| formula | space group | system | measured | functional | volume [Å³ per atom] |
|---|---|---|---|---|---|
| Ca2Ge | Fm-3m | +4.5% biaxial strain in the (001) plane | unstrained Ca2Ge (P63mc): volume = 31.39 Å³/atom (diffraction) | GGA-PBE | 33.7 |
| GeSnO4 | Cmmm | - | - | revPBE | 11.7 |
| rutile HfO2 | P42/mnm | - | HfO2 (P21/c): volume = 11.53 Å³/atom (diffraction) | GGA-PBEsol | 12.2 |
| ordered Cd₀.₅Zn₀.₅Te | P3m1, trigonal | - | - | bond-order (force field) | 30.7 |